ScInN2 in Cm; r²SCAN; lowest optical-branch frequency at the BZ center (negative for an imaginary mode): 100.8 1/cm
In5Al3P4Sb4 in R3m; PET-OMat-S (machine-learned potential); heat of formation: -0.18 eV per atom
TiSi2C3 in P63mc; PET-MAD-S 1.6 (machine-learned potential); V/N: 11.2 Å^3/atom
indium tantalate in Cmmm; PBEsol (remark: without LO-TO splitting); top zone-centre optical mode: 795 1/cm; vs experiment: InTaO4 (P2/c): highest zone-centre phonon 829 cm⁻¹ (powder, Raman scattering)